Calculations on orthorhombic α-copper(I) thiocyanate with r²SCAN0 yield a formation energy from the elements of 0.09 eV atom⁻¹.

Calculations on nickel phosphorus trisulfide (space group C2/m) with BEEF-vdW yield a formation energy from the elements of -0.25 eV atom⁻¹.

With r²SCANh, we obtain for Au₂Ge₂La (space group I4/mmm) a formation energy from the elements of -0.66 eV atom⁻¹.

Calculations on silicon tetraiodide (space group Pa-3) with r²SCAN+D4 yield a formation energy from the elements of -0.41 eV atom⁻¹. Experimentally, SiI4 (Pa-3) has a formation enthalpy of -45.3 kcal/mol, or -0.393 eV/atom (298 K).

Calculations on potassium periodate (space group I4₁/a) with GGA-PBE yield a formation energy from the elements of -0.68 eV atom⁻¹. Experimentally, it has a formation enthalpy of -467.2 kJ/mol (298 K).

Calculations on zinc-blende cadmium telluride (space group F-43m) with vdW-DF3-opt2 yield a formation energy from the elements of -0.37 eV atom⁻¹. In experiments on it, the formation enthalpy is -24.33 kcal/mol (ZnS type, 298 K).

Calculations on CsCl-type ruthenium aluminide with GGA-PBEsol yield a formation energy from the elements of -0.63 eV atom⁻¹. Experimentally, it has a formation enthalpy of -124.1 kJ/mol (powder, direct synthesis calorimetry).

Calculations on C-type lutetia with optB88-vdW yield a formation energy from the elements of -3.83 eV atom⁻¹. As measured, it has a formation enthalpy of -1878.2 kJ/mol, or -3.8932 eV/atom (298.15 K).

Calculations on BiCsGeS₄ (space group P2₁/c) with HSE yield a formation energy from the elements of -0.71 eV atom⁻¹.

Calculations on zinc-blende beryllium sulfide with revPBE yield a formation energy from the elements of -1.01 eV atom⁻¹. In experiments on it, the formation enthalpy is -56.1 kcal/mol, or -1.22 eV/atom (sphalerite, powder).

Calculations on AsCs₃Nb₂Se₁₁ (space group Cc) with rVV10 yield a formation energy from the elements of -0.75 eV atom⁻¹.

With HSEsol, we obtain for rubidium tetrachloroaurate (space group C2/c) a formation energy from the elements of -1.03 eV atom⁻¹. When RbAuCl4 (C2/c) is measured, the formation enthalpy is -614 kJ/mol, or -1.06 eV/atom (isoperibol solution calorimetry).

With optB86b-vdW, we obtain for CeRu4P12 (space group Im-3) a formation energy from the elements of -0.72 eV atom⁻¹.

With revPBE, we obtain for fluorite-type terbium dioxide (4f states included as valence states) a formation energy from the elements of -2.86 eV atom⁻¹. Experiment gives it a formation enthalpy of -971.5 kJ/mol (298 K).

With r²SCAN+D3, we obtain for FeLa₄S₁₀Sb₂ (space group Pbcm) a formation energy from the elements of -1.68 eV atom⁻¹.

Calculations on marcasite-type RuAs2 (space group Pnnm) with r²SCAN0 yield a formation energy from the elements of -0.65 eV atom⁻¹.

With BEEF-vdW, we obtain for YAlO3 (space group Pnma) a formation energy from the elements of -3.35 eV atom⁻¹. In the lab, it shows a formation enthalpy of -3.7589 eV/atom (perovskite, 298 K).

With BLYP, we obtain for K₂S₅Sn₂ (space group C2/c) a formation energy from the elements of -0.77 eV atom⁻¹.

Calculations on skutterudite EuRu₄Sb₁₂ with DFT-LDA yield a formation energy from the elements of -0.34 eV atom⁻¹.

With SCAN, we obtain for orthorhombic lead(II) chloride a formation energy from the elements of -1.33 eV atom⁻¹. Experimentally, it has a formation enthalpy of -359.4 kJ/mol (298 K).

With PBE+D3, we obtain for gamma-tungsten oxide (W₁₈O₄₉) a formation energy from the elements of -2.13 eV atom⁻¹. When W18O49 (P2/m) is measured, the formation enthalpy is -13800 kJ/mol (monoclinic).

Calculations on Mn₂Ta (space group P6₃/mmc) with BEEF-vdW, with its ensemble's spread yield a formation energy from the elements of -0.23 eV atom⁻¹. Experimentally, it has a formation enthalpy of -43.51 kJ/mol (C14 Laves, MgZn2-type, high-temperature direct synthesis calorimetry).

With r²SCAN, we obtain for osmium ditelluride (space group Pa-3) a formation energy from the elements of -0.10 eV atom⁻¹.

Calculations on lithium nitrate (space group R-3c) with HSE yield a formation energy from the elements of -0.96 eV atom⁻¹. Experiment gives it a formation enthalpy of -482.3 kJ/mol (trigonal, 298 K).

Calculations on cubic Y2O3 (space group Ia-3) with revTPSS yield a formation energy from the elements of -3.62 eV atom⁻¹. Measurements on it find a formation enthalpy of -440 kcal/mol (298 K).

Calculations on cesium triborate (space group P2₁2₁2₁) with GGA-PBEsol yield a formation energy from the elements of -2.48 eV atom⁻¹.

Calculations on monoclinic cupric oxide (space group C2/c) with SCAN yield a formation energy from the elements of -0.81 eV atom⁻¹. As measured, CuO (C2/c) has a formation enthalpy of -157.3 kJ/mol (tenorite, 298 K).

With GGA-PBEsol, we obtain for EuO (space group Fm-3m) a formation energy from the elements of -2.94 eV atom⁻¹. Experiment gives it a formation enthalpy of -592 kJ/mol (298 K).

With vdW-DF2, we obtain for BrCdHgS (space group Cmmm) a formation energy from the elements of -0.26 eV atom⁻¹.

With BLYP, we obtain for tetragonal Mo5Si3 (space group I4/mcm) a formation energy from the elements of -0.18 eV atom⁻¹. Experiment gives it a formation enthalpy of -309.6 kJ/mol (298 K, Knudsen effusion).

With PBE+U, we obtain for columbite nickel niobate a formation energy from the elements of -2.65 eV atom⁻¹.

With HSE, we obtain for MnP-type PtGe (space group Pnma) a formation energy from the elements of -0.58 eV atom⁻¹. When it is measured, the formation enthalpy is -90.79 kJ/mol (direct synthesis calorimetry).